DFT results

[PBE0@PBE] Zn8S2Se3Te3 (Pm, No. 6), biaxial ε_∥ = -3%, (001) plane: computed band gap = 1.9 eV
[DFT-LDA] Cd4S3Se (P3m1), at 4 GPa: computed band gap = 0.7 eV
[revPBE] LaMn2Si2 (I4/mmm, No. 139), biaxial ε_∥ = +1.5%, (001) plane: computed band gap = 0.0 eV
[PBE0] ScAl3O6 (Cm, No. 8), biaxial ε_∥ = +3.6%, (100) plane: computed band gap = 6.6 eV
[DFT (PBEsol)] WMoS4, sheet, +2% biaxial strain in its plane: computed band gap = 1.5 eV
[DFT (PBE)] SrCaRu2O6 (I-42m, No. 121), ε_biax = +1% in the (001) plane, all other strains zero: computed band gap = 0.0 eV
[DFT (PBE)] cubic strontium fluoride (Fm-3m, No. 225), biaxial ε_∥ = +1.5%, (001) plane: computed band gap = 6.6 eV
[DFT-LDA] GeBiGaTe4 (R3m, No. 160), biaxial ε_∥ = +2%, (0001) plane: computed band gap = 0.0 eV
[DFT (PBE)] lithium chloride (P6_3mc, No. 186): computed band gap = 5.9 eV; vs experiment: LiCl (rock-salt, Fm-3m): band gap 9.5 eV (approximate)
[DFT (PBEsol)] In2GeGa2Te5 (R3m): computed band gap = 0.0 eV
[rev-vdW-DF2] PbSnCO (R3m, No. 160): computed band gap = 0.0 eV
[PBE0@PBE] Ge2SSe (R-3m, No. 166) (remark: doubtful: the step to a band edge, which was taken from another method's bands, may not hold here): computed band gap = 0.0 eV; vs experiment: Ge2SSe (alloy, Pnma): band gap 1.28 eV (optical absorption)
[WC] ScFeO3 (R-3, No. 148): computed band gap = 1.1 eV
[HSE06@PBE] Ga8P3As5 (P2, No. 3), -1.5% [100] uniaxial strain: computed band gap = 1.7 eV
[HSE06 hybrid DFT] CdZnSc4O8 (F-43m): computed band gap = 4.8 eV
[DFT-LDA] low cristobalite (silica), biaxial ε_∥ = +2%, (110) plane: computed band gap = 5.5 eV; vs experiment: unstrained SiO2 (phase not stated): band gap 9.0 eV (indirect)
[DFT (PBEsol)] elpasolite Rb2KCrF6: computed band gap = 2.4 eV
[DFT (PBEsol)] CsRbGeBr3I3 (C2, No. 5), at the lattice parameters of CsRbSnBr3I3: computed band gap = 0.2 eV
[SCAN] YScIn2N4 (R-3m, No. 166): computed band gap = 2.3 eV
[DFT-LDA] YScInN3 (I4mm, No. 107): computed band gap = 0.5 eV
[rev-vdW-DF2] Rh2Au2CS (P4mm, No. 99): computed band gap = 0.0 eV
[PBE0] Al4PSb3 (Pmm2, No. 25): computed band gap = 1.9 eV
[PBE+D3(BJ)] 4H-tin diselenide: computed band gap = 0.2 eV; vs experiment: SnSe2 (P-3m1): band gap 1.21 eV (300 K, piezoreflectance)
[HSE06@PBE] Al4As3Sb (Cm, No. 8), biaxial ε_∥ = +1%, (010) plane: computed band gap = 1.5 eV